We ran MACE-MPA-0+D3(BJ) (machine-learned potential) on YLuCd2P2O2 (P2/m, #10) and found that its incompressibility is 115 GPa.
When AuRhO2 (P63/mmc, #194) is calculated with SevenNet-0 (machine-learned potential), the lowest ω_opt(Γ) (< 0 if imaginary) is 43.13 cm-1.
We ran TM on MgFePdPt (Pmmm) and found that its computed energy gap is 0.00 eV.
We ran r2SCAN+D3(BJ)-ATM on C4H12F4O2Se2Sn2 (P-1, #2) (+1.2% uniaxial strain along [100]) and found that its mean atomic volume is 11.9 Å³ per atom.
When Li2BaCrO4 (I-42m) is calculated with PBEsol, the incompressibility is 83 GPa.
We ran MACE-MPA-0 (machine-learned potential) on Ni3AgSb2Bi (Cm, #8) and found that its lowest ω_opt(Γ) (< 0 if imaginary) is 53.54 cm-1.
When FeCoPdNi (P2/m, #10) is calculated with PBEsol, the mean distance between the palladium site and the 12 closest atoms is 2.560 angstrom.
We ran r²SCAN on TaPt3 (Pm-3m, #221) (-1% biaxial strain in the (110) plane) and found that its mean atomic volume is 15.6 Å³ per atom. When unstrained TaPt3 (Pmmn) is measured, the volume is 15.39 Å³/atom (diffraction).
When Cd2Zn3S3Se2 (R3m, #160) (+2.4% uniaxial strain along [0001]) is calculated with PBE0, the computed energy gap is 2.82 eV.
We ran r²SCAN on Ca2Cu3As (R-3m, #166) and found that its mean atomic volume is 17.8 Å³ per atom.
We ran PBEsol on Y2TiN3 (Cmmm, #65) and found that its mean atomic volume is 12.7 Å³ per atom.
We ran LDA on LiOsCl6 (R-3, #148) and found that its net magnetization is 0.36 μ_B/atom.